We ran DFT (PBEsol) on GaAlPAs (No. 156) (under biaxial strain of -0.5% in the (0001) plane) and found that its volume is 21.3 Å³/atom.
When CoNiSi4 (No. 123) (+0.75% strain applied along the [001] axis) is calculated with GFN1-xTB (tight binding), the volume is 14.2 Å³/atom.
When open-framework Si (Si24) is calculated with Tersoff (force field), the volume is 22.0 Å³/atom. Experimentally, Si (Fd-3m) has a volume of 20.02 Å³/atom (diffraction).
We ran DFT (PBE) on β-Si3N4 (P63/m) (+0.75% biaxial strain in the (0001) plane) and found that its volume is 10.8 Å³/atom. In the lab, unstrained Si3N4 (P63/m) shows a volume of 10.39 Å³/atom (150 K, diffraction).
We ran PET-OMAD-S (machine-learned potential) on InAlB2Sb4 (No. 8) (under biaxial strain of -2% in the (001) plane) and found that its volume is 23.7 Å³/atom.
We ran DFT (PBEsol) on In2Ga4P5As (Cm) (-3.6% uniaxial strain along [100]) and found that its volume is 21.8 Å³/atom.
We ran DFT (LDA) on VNiCu (No. 44) (+1.5% strain applied along the [001] axis) and found that its volume is 11.1 Å³/atom.
We ran PBE+D3(BJ) on CdSnO2 (No. 99) (remark: doubtful) and found that its volume is 17.0 Å³/atom.
We ran rigid-ion Morse (force field) on SnSiO4 (No. 51) and found that its volume is 22.4 Å³/atom.
We ran DFT (PBE) on NbGe2 (No. 62) and found that its volume is 17.3 Å³/atom.
When YBO3 (Pm-3m) is calculated with MACE-MPA-0 (machine-learned potential), the volume is 8.6 Å³/atom. As measured, YBO3 (Cmcm) has a volume of 10.89 Å³/atom (diffraction).
We ran DFT (PBE) on SnZnO2 (P-6m2) and found that its volume is 15.9 Å³/atom.
When AlPb2TaO6 (Amm2) is calculated with DFT (PBE), the volume is 12.6 Å³/atom.
We ran r2SCAN+D4 on LaAlO3 (No. 74) (under biaxial strain of +1.2% in the (001) plane) and found that its volume is 11.0 Å³/atom. Experiment gives unstrained LaAlO3 (Pm-3m) a volume of 11.11 Å³/atom (diffraction).
When TiMoN2 (P-6m2) is calculated with DFT (PBE), the volume is 9.9 Å³/atom.
When Dy2Fe3Ga2Ge3 (No. 72) is calculated with DFT (PBE), the volume is 16.4 Å³/atom.
When ScSn3Si4 (Pm-3m) is calculated with MACE-MPA-0 (machine-learned potential), the volume is 21.9 Å³/atom.
We ran DFT (PBEsol) on MnP-type RuAs and found that its volume is 15.0 Å³/atom.
When Cu2HgSnS4 (I-42m) is calculated with DFT (PBE), the volume is 22.0 Å³/atom.
When CuSO4 (F-43m) is calculated with DFT (LDA), the volume is 19.5 Å³/atom. Measurements on CuSO4 (Pnma) find a volume of 11.30 Å³/atom (diffraction).
We ran rev-vdW-DF2 on SnReS4 (No. 10) (P = 4 GPa) and found that its volume is 18.6 Å³/atom.
We ran DFT (PBE) on Al3InP4 (No. 215) and found that its volume is 22.1 Å³/atom.
When CuAu-ordered Ga2SbAs is calculated with PET-MAD-S 1.6 (machine-learned potential), the volume is 25.8 Å³/atom.
When ω-Ti is calculated with DFT (r2SCAN), the volume is 17.0 Å³/atom. Experiment gives Ti (P63/mmc) a volume of 17.66 Å³/atom (diffraction).